Within DFT (r2SCAN), RbSc4As3Te2 (R-3m) is found to have a calculated band gap Eg of 0.0 eV.
Within r²SCAN+U, FeTa2O6 (P42/mnm) is found to have a calculated band gap Eg of 2.1 eV.
the nickel tin antimonide Ni4Sn3Sb (Pmm2) was studied in r²SCAN+rVV10, where its calculated band gap Eg equals 0.0 eV.
KScZrO4 (P-421m) was studied in hybrid DFT (HSE06), where its calculated band gap Eg equals 4.9 eV.
Within hybrid DFT (HSE06), Na18MnV5Cl36 (P-1) is found to have a calculated band gap Eg of 2.0 eV.
Zn2SnGeN4 (Pmn21) was studied in DD-r²SCANH with spin-orbit coupling, where its calculated band gap Eg equals 2.2 eV.
Al4Si3O12 (I222) was studied in r²SCANh, where its calculated band gap Eg equals 7.0 eV.
Within HSE06 with spin-orbit coupling, RbPb2BiSe4 (Pmm2) is found to have a calculated band gap Eg of 0.2 eV.
Ga3AlSb4 (P-43m) was studied in hybrid DFT (HSE06), where its calculated band gap Eg equals 1.1 eV.
Li3Sb4O12 (P-1) was studied in hybrid DFT (HSE06), where its calculated band gap Eg equals 1.9 eV.
Within DFT (r2SCAN), the iron cobalt silicide Fe3Co2Si3 (P63/mcm) is found to have a calculated band gap Eg of 0.0 eV.
Within hybrid DFT (HSE06), the zirconium titanium germanide ZrTiGe (P4/nmm) is found to have a calculated band gap Eg of 0.0 eV.
Within hybrid DFT (HSE06), lithium yttrium iodide (Li3YI6) (C2) is found to have a calculated band gap Eg of 4.0 eV.
Within r²SCANh, Sr4RuO6 (R-3c) is found to have a calculated band gap Eg of 1.5 eV.
Within r²SCAN+U, the tin tungsten oxide Sn8W8O33 (P1) is found to have a calculated band gap Eg of 1.6 eV.
Within hybrid DFT (HSE06), CaCdGe2N4 (I-4) is found to have a calculated band gap Eg of 2.7 eV.
silver(I) selenate (Ag2SeO4) (Fddd) was studied in hybrid DFT (HSE06), where its calculated band gap Eg equals 2.4 eV.
strontium monoxide (SrO) (P63/mmc) was studied in hybrid DFT (HSE06), where its calculated band gap Eg equals 4.7 eV. When SrO (Fm-3m) is measured, the band gap is 5.8 eV.
Within DFT (LDA), Mg5Rh2Pd (Immm) is found to have a calculated band gap Eg of 0.0 eV.
Within DFT-PBEsol, Nd5NSe4 (C2/m) (remark: 4f levels left out) is found to have a calculated band gap Eg of 0.0 eV.
Within hybrid DFT (HSE06), lanthanum sesquioxide (La2O3) (C2/m) is found to have a calculated band gap Eg of 4.3 eV. When La2O3 (P-3m1) is measured, the band gap is 5.4 eV (single crystal, optical absorption edge).
the titanium silver oxide Ti2AgO (P-3m1) was studied in DFT (r2SCAN), where its calculated band gap Eg equals 0.0 eV.
Li2BeZnGa2As4 (P-4m2) was studied in G0W0 with spin-orbit coupling, where its calculated band gap Eg equals 1.5 eV.
Within DFT (r2SCAN), potassium fluorotrioxochromate(VI) (KCrO3F) (P1) is found to have a calculated band gap Eg of 3.0 eV.